Calculated properties

Within PBEsol, a neutral O vacancy (next to 5 Mg and 1 V) in Mg6VZnO8 (P4/mmm) (32-atom cell, from the pure elements) is found to have a defect formation enthalpy ΔHf of 6.30 eV.

Within DD-PBE0, Ga-site Sn in CsGaS₃ (P2₁/c, No. 14) (1 in every 8 substituted) (remark: doubtful) is found to have a computed widest gap in the density of states around EF of 1.943 eV. In the lab, undoped CsGaS3 (P21/c) shows a band gap of 2.78 eV (powder, optical absorption edge).